Formula; Space group; Case; experiment; Method; Lattice constant a [Å]; Lattice constant c [Å]; Density [g/cm³]; Mean distance to the nearest neighbour [Å]; Shortest distance from Pd to its first shell of neighbours [Å]; Longest distance from Pd to its first shell of neighbours [Å]
LaPd5; P6/mmm; (0001) plane strained biaxially by -3%; unstrained LaPd5 (P6/mmm): a = 5.3, c = 4.431 Å (diffraction); DFT (r2SCAN); 5.188; 4.584; 10.43; 2.709; 2.594; 2.738